Formula; Symmetry; Functional; Volume [A^3/atom]; expt.
tetragonal UAsTe; I4/mmm; DFT-LDA; 23.0; volume 24.74 Å³/atom (diffraction)
tetragonal potassium lithium tungsten oxide KLiWO₄; I4̄; r2SCAN meta-GGA; 19.1; -